Computed values

Ti6Mo2AlCo3 (Cmmm) by r²SCAN -> mean atomic volume 14.6 A^3/atom
Ta7NbN6 (C2/m) by HSE06 -> mean atomic volume 11.7 A^3/atom
ThTi2O6 (C2/m) by SG4 -> mean atomic volume 12.7 A^3/atom [experiment: volume 12.84 Å³/atom (diffraction)]
Ta8VCrC8 (P4/m) by PET-OMat-S (machine-learned potential) -> mean atomic volume 11.8 A^3/atom
MnGaGe (I4/mmm) by r²SCAN (remark: doubtful) -> mean atomic volume 15.8 A^3/atom
orthorhombic Ba2SiO4 (Pnma) by r²SCAN -> mean atomic volume 16.0 A^3/atom [experiment: volume 15.84 Å³/atom (diffraction)]
Sr4Pd4Au4As4Bi3Sb (I4mm) by SevenNet-0 (machine-learned potential) -> mean atomic volume 24.7 A^3/atom
ordered MgHfPt2Sb1.5As0.5 (C2) by r²SCAN -> mean atomic volume 20.7 A^3/atom